With HSE06@PBE, we obtain for Si2GeO6 (No. 5) (biaxially strained by +2.25% in the (001) plane, cell otherwise fixed) a calculated lowest direct bandgap of 6.585 eV.
With LDA, we obtain for WMoO6 (P21/m) (-1.5% biaxial strain in the (001) plane) a calculated lowest direct bandgap of 1.481 eV.
Calculations on 10H-silicon carbide (No. 156) (uniaxial strain ε = +3.6% along [1-100]) with PBE+D3(BJ) yield a calculated lowest direct bandgap of 3.003 eV. When unstrained SiC (cubic, F-43m) is measured, the smallest direct gap is 6.0 eV (300 K).
Calculations on Ga3Al5N8 (No. 81) (-1.2% (100) biaxial strain) with HSE06@PBE yield a calculated lowest direct bandgap of 4.389 eV.
Calculations on Sn3HfO8 (No. 166) with HSE06@PBE yield a calculated lowest direct bandgap of 3.542 eV.
With GLLB-SC, we obtain for Al3P2As (No. 44) (+1.6% (001) biaxial strain) a calculated lowest direct bandgap of 2.620 eV.
Calculations on HgPbS2 (No. 166) with AM05 (remark: doubtful: the gap is so narrow that the bands may be crossed or inverted) yield a calculated lowest direct bandgap of 0.858 eV.
With GW (G₀W₀@PBE), we obtain for AgAlO2 (silver aluminum oxide) (No. 160) a calculated lowest direct bandgap of 2.770 eV.
Calculations on ZnTe (zinc telluride) (No. 216) (+0.8% (001) biaxial strain) with PBE0@PBE yield a calculated lowest direct bandgap of 2.823 eV. Experimentally, unstrained ZnTe (sphalerite, F-43m) has a band gap of 2.2 eV.
With GW (G₀W₀@PBEsol), we obtain for CsBrF6 (R-3) (-1.5% uniaxial strain along [0001]) a calculated lowest direct bandgap of 7.072 eV.
Calculations on TiZrHf2Ba4O12 (No. 107) (uniaxial strain ε = -1.5% along [100]) with PBE yield a calculated lowest direct bandgap of 2.750 eV.
Calculations on a two-dimensional structure of Sb2O2ClBr with HSE06 yield a calculated lowest direct bandgap of 2.804 eV.
With LDA (VWN), we obtain for a two-dimensional structure of MoSTe (+1% uniaxial strain along the shortest lattice vector) a calculated lowest direct bandgap of 1.361 eV.
Calculations on fluorite hafnium dioxide with PBE0@PBE yield a calculated lowest direct bandgap of 6.374 eV. As measured, HfO2 (phase not stated) has a smallest direct gap of 5.9 eV.
Calculations on In2SrSbP (No. 186) (uniaxial strain ε = +1.5% along [0001]) with TASK yield a calculated lowest direct bandgap of 0.637 eV.
Calculations on Mo3WSe8 (No. 25) (-0.75% (010) biaxial strain) with r2SCAN+rVV10 yield a calculated lowest direct bandgap of 1.279 eV.
With r2SCANh, we obtain for SnO2 (stannic oxide) (No. 180) (P = 6 GPa) a calculated lowest direct bandgap of 3.167 eV. As measured, SnO2 (tetragonal, P42/mnm) at ambient pressure has a band gap of 3.6 eV.
Calculations on ZnSn3O4 (No. 25) with LDA yield a calculated lowest direct bandgap of 1.696 eV.
Calculations on InBN2 (No. 160) with r2SCAN yield a calculated lowest direct bandgap of 1.058 eV.
Calculations on SSeI4 (Cmmm) (at 0.5 GPa) with PBE0@PBE yield a calculated lowest direct bandgap of 2.139 eV.
Calculations on NbAgO2S (No. 46) with HSE06@PBE yield a calculated lowest direct bandgap of 2.376 eV.
Calculations on Sn2Si3O10 (No. 5) (at the lattice parameters of Ge2Si3O10) with HSE06@PBE yield a calculated lowest direct bandgap of 5.436 eV.
Calculations on T1-phase sodium niobium oxide (No. 63) (at the lattice parameters of AgNbO3) with PBEsol yield a calculated lowest direct bandgap of 1.767 eV. As measured, unstrained NaNbO3 (Pbcm) has a smallest direct gap of 4.45 eV (295 K, spectroscopic ellipsometry).
Calculations on MgPbLi2P2O8 (No. 147) (uniaxial strain ε = -0.8% along [11-20]) with LDA yield a calculated lowest direct bandgap of 4.713 eV.